Compound & Symmetry & System & Functional & Remark & Result & experiment \\
\hline
monoclinic ZnCd2MgTe4 & Pm & at 6 GPa & r2SCAN & - & m_e* 0.15 m_e & - \\
α-magnesium sulfate & - & +3.6% shear strain between [010] and [100] & HSE06@PBE & - & calculated smallest direct gap 7.518 eV & - \\
ZrTi4N5 & R-3m & - & AM05 & doubtful: it includes the strain energy of another functional's geometry & formation energy -2.06 eV atom⁻¹ & - \\
SbFeO3 & R3c & spins ferromagnetic & r2SCAN & - & density of states N(E) averaged over approximately E_F ± 0.2 eV 0.366 states/eV per atom; spin polarization P close to the Fermi level -38.87 %; maximum spin magnetic moment on a single atom 3.896 μ_B & - \\
Ba3HfSn2O9 & P4/mmm & - & PBEsol & - & formation energy -2.67 eV atom⁻¹ & - \\
fluorite terbium dioxide & Fm-3m & - & PBE & - & V/N 12.7 Å³ per atom & volume = 11.81 Å³/atom (diffraction) \\
monoclinic LuLaSi2O7 & C2 & - & r2SCAN & - & V/N 13.5 Å³ per atom & - \\
aluminum nitride & - & -1.5% uniaxial strain along [11-20] & MEAM (force field) & - & energy relative to the unstrained structure 1.480 meV atom⁻¹; uniaxial stress (tension positive) -3.136 GPa & - \\
orthorhombic ZnMg3Si2O8 & Pmc21 & - & SevenNet-l3i5 (machine-learned potential) & - & B_0 119 GPa & - \\
monoclinic W2ZnCdO8 & P2 & +1.6% uniaxial strain along [001], other dimensions held & PBE & doubtful & m_h* (harmonic average over directions) 1.886 m_e & - \\
trigonal MoWNb & P3m1 & - & PET-OMat-S (machine-learned potential) & - & V/N 16.6 Å³ per atom & - \\
rhombohedral NbTaLi2O6 & R3 & +2% biaxial strain in the (0001) plane & PET-MAD-S 1.6 (machine-learned potential) & - & V/N 11.5 Å³ per atom & - \\
trigonal SnPb2I6 & P3m1 & +4.5% biaxial strain in the (0001) plane & PBE0@PBE & - & calculated bandgap energy 3.15 eV & - \\
gallium phosphide & - & -3% biaxial strain in the (001) plane & PET-OMat-S (machine-learned potential) & - & V/N 20.1 Å³ per atom & unstrained GaP (F-43m): volume = 20.24 Å³/atom (diffraction) \\
trigonal ZnMgO2 & P3m1 & -3.6% biaxial strain in the (0001) plane & rigid-ion Morse (force field) & - & energy relative to the unstrained structure 23.73 meV atom⁻¹; mean biaxial stress (tension positive) -9.195 GPa & - \\
cubic germanium selenide & - & - & r2SCAN & - & V/N 22.2 Å³ per atom & GeSe (Pnma): volume = 22.57 Å³/atom (diffraction) \\
TiSi2O6 & C222 & at 2 GPa & AM05 & - & calculated bandgap energy 4.36 eV & - \\
AgAlTe2 & R-3m & - & PBE & without LO-TO splitting & highest Γ-point phonon frequency 261 cm^-1 & - \\
trigonal CuInS2 & P3m1 & on the lattice of ScCuS2 & PBEsol & without LO-TO splitting & highest Γ-point phonon frequency 401 cm^-1 & unstrained CuInS2 (I-42d): highest zone-centre phonon = 328 cm⁻¹ (infrared spectroscopy) \\
hexagonal Ag5Sr & P6/mmm & - & PBEsol & - & lattice parameter a 5.623 Å; c-axis lattice parameter 4.568 Å; density ρ 8.323 g/cm^3; mean distance to the closest neighbouring atom 2.876 Å & a = 5.644, c = 4.631 Å (diffraction), density = 8.16 g/cm³ (hexagonal) \\
SnSi2O6 & C222 & -0.8% biaxial strain in the (001) plane & rigid-ion Morse (force field) & - & V/N 16.7 Å³ per atom & - \\
orthorhombic Mo3WS8 & Imm2 & -0.8% biaxial strain in the (010) plane & PBE+D3(BJ) & - & lattice parameter a 3.125 Å; cell parameter along the b axis 24.23 Å; c-axis lattice parameter 5.412 Å; density ρ 5.901 g/cm^3; mean distance to the closest neighbouring atom 2.395 Å; smallest first-neighbour distance of sulfur 2.394 Å & - \\
PbO & - & sheet, +1% biaxial strain in its plane & GLLB-SC & - & calculated smallest direct gap 4.902 eV & - \\
monoclinic Cr2K3O2F7 & C2/c & - & PBE+U & - & V/N 15.8 Å³ per atom & - \\
trigonal selenium & P3121 & - & PET-OMat-S+D3(BJ) (machine-learned potential) & - & V/N 25.3 Å³ per atom & volume = 27.10 Å³/atom (diffraction) \\
zinc-blende copper(I) bromide & - & +2% biaxial strain in the (111) plane, other dimensions held & PBE & - & mean distance to the closest neighbouring atom 2.509 Å; smallest first-neighbour distance of copper 2.509 Å; first-shell Cu bond distance (max.) 2.511 Å & - \\
monoclinic Ge2BiSbTe5 & Cm & +1.6% biaxial strain in the (001) plane, other dimensions held & PET-MAD-S 1.6 (machine-learned potential) & - & energy relative to the unstrained structure 3.855 meV atom⁻¹; mean biaxial stress (tension positive) 1.155 GPa & - \\
Ba2SnTiO6 & P4/mmm & - & PBEsol0 & - & calculated bandgap energy 3.95 eV & - \\
Ag3CuAl8 & C222 & +0.8% biaxial strain in the (001) plane & PBE & - & V/N 17.3 Å³ per atom & - \\
PdNi3Sn2Si2 & Pm & -0.5% biaxial strain in the (001) plane & PBEsol & - & lattice parameter a 5.245 Å; cell parameter along the b axis 3.609 Å; c-axis lattice parameter 6.338 Å; density ρ 7.974 g/cm^3; mean distance to the closest neighbouring atom 2.359 Å; smallest first-neighbour distance of silicon 2.252 Å & - \\
orthorhombic Co2Ba3O5 & Immm & - & PBE+U & - & total magnetic moment per atom 0.00 Bohr magnetons per atom & - \\
tetragonal SnGaFe6 & P4/mmm & at 5 GPa & PBEsol & - & V/N 12.1 Å³ per atom & - \\